{"compound": "Cu2ZnSiS4", "space_group": "Pmn21", "method": "r²SCAN", "electronic contribution to the dielectric constant from r2SCAN": 6.65}
{"compound": "NiO (nickel oxide)", "space_group": "Fm-3m", "method": "r²SCAN", "ΔEf [eV atom⁻¹]": -1.2, "measured": "formation enthalpy -244.35 kJ/mol (298 K)"}
{"compound": "MnCo2B2", "space_group": "Cmmm", "method": "r²SCAN", "ΔEf [eV atom⁻¹]": -0.2}
{"compound": "NaMn3Ti4O12", "space_group": "Im-3", "method": "r²SCAN", "ΔEf [eV atom⁻¹]": -2.8}
{"compound": "Ce2UO5", "space_group": "R-3m", "method": "PBEsol+U", "static k value": 24}
{"compound": "Co3Sn2S2", "space_group": "R-3m", "method": "r²SCAN", "largest site-resolved magnetic moment [Bohr magnetons]": 0.44, "saturation magnetisation μ_0M_s [T]": 0.11, "magnitude of the spin polarisation P at the Fermi energy [%]": 100, "energetic preference for ferromagnetism over the lowest-lying alternative ordering [meV per magnetic atom]": 4, "measured": "ordered moment 0.3 μB (rhombohedral shandite, for Co, earlier transport measurements as cited), saturation moment per atom 0.1286 μB (single crystal, 2 K, SQUID magnetometry)"}
{"compound": "KAu3Se2", "space_group": "P-3m1", "system": "compare: mixture", "method": "PBE against the same mixture", "PBE energy relative to the mixture of competing phases [meV/atom]": -34}
{"compound": "MnGaGe", "space_group": "P4/nmm", "method": "r2SCAN+rVV10", "ρ [g/cm3]": 7.10, "E_hull (compound itself excluded from the hull) [meV/atom]": 37, "energy of cohesion [eV atom⁻¹]": 3.65, "Fermi-level density of states [per eV per atom]": 0.56}
{"compound": "SrMn(AsO4)2", "space_group": "P-3", "method": "r2SCAN+U", "ρ [g/cm3]": 4.58, "E_hull (compound itself excluded from the hull) [meV/atom]": 58}
{"compound": "Li3FeF6 (lithium hexafluoroferrate)", "space_group": "R-3", "method": "r2SCAN+U", "ΔEf [eV atom⁻¹]": -3.0}
{"compound": "Mg2ZnN2", "space_group": "I4/mmm", "method": "HSE06", "theoretical smallest direct gap [eV]": 3.27}
{"compound": "Lu2TlPb2", "space_group": "I4/mmm", "method": "r²SCAN", "ρ [g/cm3]": 11.63, "E_hull (compound itself excluded from the hull) [meV/atom]": 188, "energy of cohesion [eV atom⁻¹]": 3.50, "Fermi-level density of states [per eV per atom]": 0.68}